{"formula": "HfSnS2Se2", "sg": "P2/m", "case": "ultrathin sheet, 2 layers", "xc": "PBE+D3(BJ)", "cleaving energy [J/m²]": 0.38}
{"formula": "Ga4AsP3", "sg": "P-43m", "xc": "GGA-PBEsol", "volumetric mass density [g/cm3]": 4.482, "mean distance to the closest neighbouring atom [Å]": 2.371, "lattice parameter along the a axis [Å]": 5.491, "average distance between As and its 4 nearest neighbours [Å]": 2.420, "average distance between P and its 4 nearest neighbours [Å]": 2.364}
{"formula": "Hf4TiSnS12", "sg": "P-1", "xc": "r²SCAN+D3(BJ)", "ΔH_f [eV atom⁻¹]": -1.59}
{"formula": "Ag3Cu2AuIn2", "sg": "Pmm2", "xc": "GGA-PBEsol", "V/N [Å^3/atom]": 16.9}
{"formula": "InP", "sg": "P63/mmc", "xc": "PET-OMat-S (machine-learned potential)", "V/N [Å^3/atom]": 21.6, "measured": "InP (F-43m): volume 25.03 Å³/atom (diffraction)"}
{"formula": "stishovite (SiO2)", "sg": "P42/mnm", "case": "bismuth substituting for silicon (Bi_Si), 1 in 8", "xc": "B3LYP", "computed width of the largest electronic gap close to E_F [eV]": 3.114, "computed HOMO-LUMO energy gap ΔE_HL [eV]": 0.000, "measured": "undoped SiO2 (P42/mnm): optical gap 8.75 eV (single crystal, 290 K, optical absorption threshold)"}
{"formula": "Fe2Co3", "sg": "I4/mmm", "case": "neutral Co vacancy (8-fold site), 25-atom cell, Fe-rich", "xc": "MACE-MPA-0 (machine-learned potential)", "formation energy E_f [eV]": 1.62}
{"formula": "In3Ga3P2Sb4", "sg": "P2", "case": "tin substituting for indium (Sn_In) (next to 4 Sb), 1 in 6", "xc": "revTPSS", "computed HOMO-LUMO energy gap ΔE_HL [eV]": 0.000}
{"formula": "NaMo3Se3", "sg": "P63/m", "xc": "GGA-PBE", "lattice parameter along the a axis [Å]": 8.845, "c [Å]": 4.510, "measured": "a = 8.629 Å"}
{"formula": "SnGeSi4O12", "sg": "C2", "xc": "GGA-PBEsol", "mixing enthalpy with respect to C2 GeSi2O6 and C2 SnSi2O6 [meV per atom]": 3.769}
{"formula": "NaCuAs", "sg": "P63/mmc", "case": "zirconium substituting for sodium (Zr_Na), 1 in 8", "xc": "revPBE", "remark": "doubtful: it includes the strain energy of another functional's geometry", "substitution energy E_sub [eV]": -1.95}
{"formula": "ordered CoGe0.5Si0.5(001) surface", "sg": "P21", "case": "9.0 Å film", "xc": "GGA-PBEsol", "mean distance to the closest neighbouring atom [Å]": 2.279, "separation of the film's two opposite outermost atomic planes [Å]": 8.302, "smallest interatomic separation [Å]": 2.206}
{"formula": "BaAg2SnS4(010) surface", "sg": "I222", "case": "7.1 Å film", "xc": "GGA-PBEsol", "ionisation energy [eV]": 5.64}
{"formula": "Hf2ZrSn3N8", "sg": "C2/m", "xc": "GGA-PBEsol", "volumetric mass density [g/cm3]": 8.224, "mean distance to the closest neighbouring atom [Å]": 2.116, "lattice parameter along the a axis [Å]": 11.04, "unit-cell parameter b [Å]": 6.407, "c [Å]": 6.379, "cell angle beta (conventional cell) [degrees]": 124.9}
{"formula": "Mg2AsI(11-20) surface", "sg": "R3m", "case": "8.8 Å film", "xc": "HSE", "ionisation energy [eV]": 5.54}
{"formula": "TaNb2WO8(010) surface", "sg": "Cmm2", "case": "10.5 Å film", "xc": "GGA-PBEsol", "electron work function [eV]": 4.20}
{"formula": "MoB4", "sg": "Immm", "xc": "PET-OMat-S (machine-learned potential)", "V/N [Å^3/atom]": 8.6}
{"formula": "Ti5Se4", "sg": "I4/m", "xc": "r²SCAN+rVV10", "density of states within about 0.4 eV of the Fermi energy [states/eV per atom]": 0.705}
{"formula": "Al2PAs", "sg": "P3m1", "case": "(11-20) surface, 5.9 Å film", "xc": "HSE", "EA [eV]": 4.25}
{"formula": "NiSi(001) surface", "sg": "Pmmn", "case": "4.7 Å film", "xc": "rVV10", "electron work function [eV]": 4.62, "measured": "NiSi (Pnma): work function 4.82 eV"}
{"formula": "Cu3Al", "sg": "Pmmn", "xc": "revPBE", "density of states within about 0.2 eV of the Fermi energy [states/eV per atom]": 0.333}
{"formula": "Sn2CSi9", "sg": "P3", "xc": "GGA-PBE", "V/N [Å^3/atom]": 20.2}
{"formula": "1T-PtTe2(10-10) surface", "case": "7.0 Å film", "xc": "MACE-MPA-0 (machine-learned potential)", "specific surface energy [J/m²]": 0.41}
{"formula": "Fe2Co3Ni3", "sg": "P4mm", "case": "platinum substituting for cobalt (Pt_Co) (next to 4 Co, 4 Fe and 4 Ni), 8.33% Pt", "xc": "GGA-PBEsol", "lattice parameter along the a axis [Å]": 3.505, "c [Å]": 6.991, "average nearest-neighbor distance at the 12-coordinate dopant site [Å]": 2.530, "relative change in mean atomic volume [%]": 1.713}